Y5N (space group R-3m)
functional: PET-OMAD-S (machine-learned potential)
remark: without LO-TO splitting
top zone-centre optical mode: 384 cm-1

Sc-Co-Zn compound Sc3Co2Zn3 (space group P31m, no. 157)
functional: DFT (PBEsol)
average DOS within approximately ±0.4 eV of the Fermi level: 0.794 states/eV per atom

Sc5Te2 (scandium telluride) (space group Cmcm, no. 63), V_{Te}^{×} (site 1 of 2), 28-atom supercell
functional: hybrid DFT (HSE06)
average DOS within approximately ±0.4 eV of the Fermi level: 0.750 states/eV per atom

BaCoO3 (barium cobalt oxide) (space group R-3m, no. 166)
functional: vdW-DF2
average DOS within approximately ±0.4 eV of the Fermi level: 0.562 states/eV per atom
spin polarization near the Fermi level: -71.34 %
highest spin moment of any atom: 0.767 Bohr magnetons
observed: BaCoO3 (hexagonal, chains of face-sharing CoO6 octahedra, P63/mmc): ordered moment = 0.53 μB (for Co, neutron powder diffraction)

HfMoSi (hafnium molybdenum silicide) (space group Pnma, no. 62)
functional: TM
average DOS within approximately ±0.4 eV of the Fermi level: 0.446 states/eV per atom

Au4InGa2 (space group R-3m), (10-11) surface, 7.3 Å film
functional: r2SCAN+SOC
remark: doubtful: it includes the strain energy of another functional's geometry
surface energy: 0.65 J/m^2

CdZn6S7 (cadmium zinc sulfide) (space group R3m, no. 160), H_{i}^{×}, 42-atom supercell
functional: hybrid DFT (HSE06)
remark: doubtful
total magnetic moment per cell: 0.500 Bohr magnetons
highest spin moment of any atom: 0.124 Bohr magnetons

BiSb2Te3 (space group P-3m1, no. 164), Se_{Te} (next to 3 Sb), 1 in every 24 substituted
functional: DFT-LDA
remark: doubtful: it includes the strain energy of another functional's geometry
ΔE_sub: -0.07 eV

Ta-Al compound Ta3Al2 (space group P4/mbm, no. 127)
functional: PET-OMAD-S (machine-learned potential)
c44: 124.5 GPa
Poisson's ratio (Voigt–Reuss–Hill average): 0.254
longitudinal acoustic velocity (polycrystalline average): 5.031 km/s
transverse elastic wave velocity in the polycrystal: 2.890 km/s
Debye temperature from elastic wave velocities: 374.9 K

LiSn3BiTe5 (lithium tin bismuth telluride) (space group R3m, no. 160), (11-20)-oriented surface, film 6.6 angstroms in thickness
functional: DFT (r2SCAN)
CBM depth below vacuum: 4.34 eV

Hf-Ir-Cu compound Hf4Ir3Cu (space group Pmm2, no. 25), Zn_{Cu}, 1 in every 4 substituted
functional: r2SCAN+rVV10
remark: doubtful: it includes the strain energy of another functional's geometry
ΔE_sub: -0.04 eV

Ba2NiN2 (barium nickel nitride) (space group I4/mmm, no. 139)
functional: DFT (PBEsol)
mean atomic volume: 20.6 Å³/atom

Li2ZnSiS2Te2 (space group C2, no. 5)
functional: PET-MAD-S 1.6+D3(BJ) (machine-learned potential)
polycrystalline shear modulus in the Voigt-Reuss-Hill approximation: 20.45 GPa
VRH-averaged elastic modulus E: 52.68 GPa
highest Γ-point phonon frequency of the simulation cell: 505.0 cm-1
Poisson's ratio (Voigt–Reuss–Hill average): 0.288
longitudinal acoustic velocity (polycrystalline average): 4.206 km/s
transverse elastic wave velocity in the polycrystal: 2.295 km/s

Sn2Ge3SeTe4 (space group R3m, no. 160)
functional: SCAN+rVV10
hole conductivity effective mass (directional harmonic mean): 0.360 m_e

β-Mn-type Mo3Al2C, Zr_{Mo}, 1 in every 12 substituted
functional: hybrid DFT (HSE06)
average DOS within approximately ±0.4 eV of the Fermi level: 0.421 states/eV per atom

U-Cu-Ga compound UCuGa (space group P6_3/mmc, no. 194), (10-10)-oriented surface, film 7.9 angstroms in thickness
functional: DFT (PBEsol)
nearest-neighbor distance averaged over all atoms: 2.593 Å
extent of the slab's atomic coordinates along the surface normal: 6.600 Å
minimum interatomic distance: 2.512 Å